DFT results

* cubic Sc2Ti2O7 (#227): G0W0 with the Bethe-Salpeter equation (from r²SCAN) computed optical gap E_opt from G_0W_0 plus the Bethe-Salpeter equation 3.84 eV, G0W0-BSE energy of the first direct exciton 3.88 eV, computed binding energy of the exciton associated with the optical gap 0.31 eV
* cubic ZnTa2N4 (#227): G0W0 with the Wannier-Mott model (from r²SCAN) (remark: with the binding by the Wannier-Mott model) computed optical gap E_opt from G_0W_0 plus the Bethe-Salpeter equation 1.09 eV
* KLiTiF6 (P312): G0W0 with the Bethe-Salpeter equation (from r²SCAN) computed optical gap E_opt from G_0W_0 plus the Bethe-Salpeter equation 5.92 eV, G0W0-BSE energy of the first direct exciton 5.92 eV, computed binding energy of the exciton associated with the optical gap 4.05 eV
* T2-MgAl2C2 (P-3m1): G0W0 with the Wannier-Mott model (from r²SCAN) (remark: estimated for the indirect exciton, with the direct one at 4.03 eV, and with the binding by the Wannier-Mott model) computed optical gap E_opt from G_0W_0 plus the Bethe-Salpeter equation 2.72 eV
* cubic K2NaYF6 (#225): G0W0 with the Bethe-Salpeter equation (from r²SCAN) computed optical gap E_opt from G_0W_0 plus the Bethe-Salpeter equation 9.42 eV, G0W0-BSE energy of the first direct exciton 9.42 eV, computed binding energy of the exciton associated with the optical gap 1.58 eV
* C11H15BF2 (P-1): G0W0 with the Bethe-Salpeter equation (from r²SCAN) (remark: estimated for the indirect exciton, with the direct one at 4.44 eV) computed optical gap E_opt from G_0W_0 plus the Bethe-Salpeter equation 4.31 eV
* BaAl2SiS6 (P1): G0W0 with the Bethe-Salpeter equation (from r²SCAN) (remark: estimated for the indirect exciton, with the direct one at 4.47 eV) computed optical gap E_opt from G_0W_0 plus the Bethe-Salpeter equation 4.36 eV
* usovite (Ba2CaMgAl2F14): G0W0 with the Bethe-Salpeter equation (from r²SCAN) computed optical gap E_opt from G_0W_0 plus the Bethe-Salpeter equation 10.83 eV, G0W0-BSE energy of the first direct exciton 10.83 eV, computed binding energy of the exciton associated with the optical gap 1.37 eV
* rhombohedral Mg2ScSbO6 (#146): G0W0 with the Bethe-Salpeter equation (from r²SCAN) computed optical gap E_opt from G_0W_0 plus the Bethe-Salpeter equation 6.11 eV, G0W0-BSE energy of the first direct exciton 6.20 eV, computed binding energy of the exciton associated with the optical gap 0.53 eV
* cubic double perovskite Ba2YNbO6: G0W0 with the Bethe-Salpeter equation (from r²SCAN) computed optical gap E_opt from G_0W_0 plus the Bethe-Salpeter equation 4.20 eV, G0W0-BSE energy of the first direct exciton 4.20 eV, computed binding energy of the exciton associated with the optical gap 0.75 eV [expt.: band gap = 3.8 eV (powder, diffuse reflectance)]
* rhombohedral GaAlO3 (#155): G0W0 with the Bethe-Salpeter equation (from r²SCAN) (remark: estimated for the indirect exciton, with the direct one at 6.85 eV) computed optical gap E_opt from G_0W_0 plus the Bethe-Salpeter equation 6.69 eV [expt.: GaAlO3 (alloy, R-3c): band gap = 6.45 eV (film, XPS energy-loss onset)]
* cubic ordered Mg0.25Zn0.75S (#215): G0W0 with the Wannier-Mott model (from r²SCAN) (remark: with the binding by the Wannier-Mott model) computed optical gap E_opt from G_0W_0 plus the Bethe-Salpeter equation 3.88 eV, G0W0-BSE energy of the first direct exciton 3.88 eV [expt.: Mg0.25Zn0.75S (alloy, P63mc): band gap = 3.95 eV (film, 300 K, optical transmission)]
* MgB2O4 (I-4): G0W0 with the Bethe-Salpeter equation (from r²SCAN) (remark: estimated for the indirect exciton, with the direct one at 9.81 eV) computed optical gap E_opt from G_0W_0 plus the Bethe-Salpeter equation 9.51 eV